First-principles data

## β-Co
PBEsol results
net magnetic moment μ: 1.7 Bohr magnetons per atom
expt.: saturation moment per atom = 1.75 μB (fcc)

## Fe4N (Pm-3m)
PW91 results
net magnetic moment μ: 1.4 Bohr magnetons per atom
expt.: saturation moment per atom = 1.78 μB (cubic, low temperature)

## Co3PdFe2 (P3m1)
PBEsol results
net magnetic moment μ: 1.8 Bohr magnetons per atom

## calcite-type VBO3, -1% biaxial strain in the (0001) plane
PBEsol results
net magnetic moment μ: 0.4 Bohr magnetons per atom
expt.: unstrained VBO3 (R-3c): net moment = 0.362 μB/atom (from static magnetisation)